Calculated properties

[PET-OMAD-S (machine-learned potential)] SrAs2O6 (#162) (remark: without LO-TO splitting): highest Γ-point phonon frequency = 720 1/cm
[PET-OMAD-S (machine-learned potential)] Pb2ZnSTe2 (P-3m1): GH = 21.53 GPa, Young's modulus E in the Hill approximation = 56.64 GPa, single-crystal elastic constant C11 = 74.91 GPa, single-crystal elastic constant C12 = 39.75 GPa, single-crystal elastic constant C13 = 36.51 GPa, single-crystal elastic constant C33 = 84.62 GPa
[PBEsol] CsCl-type RuAl, shear strain of +3% between the [110] and [001] directions: density of states within about 0.2 eV of the Fermi energy = 0.777 states/eV per atom, mean carrier speed at the Fermi energy = 5.647 10⁵ m/s, intraband plasma frequency ωp (isotropic average) = 7.876 eV, mean ρ0 × λ over crystal directions = 5.530 10⁻¹⁶ Ω m², E(ε) − E(0) = 5.034 meV per atom, shear stress = 4.099 GPa
[LDA] GaScIn2N4 (#166): formation energy = -0.65 eV per atom
[LDA] cubic Na3Sb: single-crystal elastic constant C44 = 29.05 GPa, Hill-averaged Poisson ratio = 0.285
[PBEsol] TiNbMoRu (#216): formation energy = -0.35 eV per atom
[PBEsol] NaZnSb (#129), biaxially strained by -2% in the (001) plane: mean atomic volume = 23.2 Å3/atom; vs experiment: unstrained NaZnSb (P4/nmm): volume = 24.61 Å³/atom (diffraction)
[MS2] NaAsCO (#160): calculated energy gap = 3.09 eV
[LDA] WVN (#160): formation energy = -0.91 eV per atom
[LDA] PtAl2 (#164): density of states within about 0.2 eV of the Fermi energy = 0.347 states/eV per atom, mean carrier speed at the Fermi energy = 7.059 10⁵ m/s
[r2SCAN] IrRhPt2 (#156): single-crystal elastic constant C13 = 201.7 GPa, single-crystal elastic constant C33 = 437.7 GPa, single-crystal elastic constant C44 = 60.89 GPa, intraband plasma frequency ωp (isotropic average) = 6.770 eV, ħω_p,ab = 7.424 eV, Drude plasma frequency for light polarized along c = 5.223 eV
[PBEsol] kotulskite (PdTe) (P63/mmc), -0.75% biaxial strain in the (0001) plane: density of states within about 0.2 eV of the Fermi energy = 0.496 states/eV per atom, mean carrier speed at the Fermi energy = 5.872 10⁵ m/s, intraband plasma frequency ωp (isotropic average) = 5.867 eV, ħω_p,ab = 5.321 eV, Drude plasma frequency for light polarized along c = 6.829 eV, mean ρ0 × λ over crystal directions = 9.553 10⁻¹⁶ Ω m²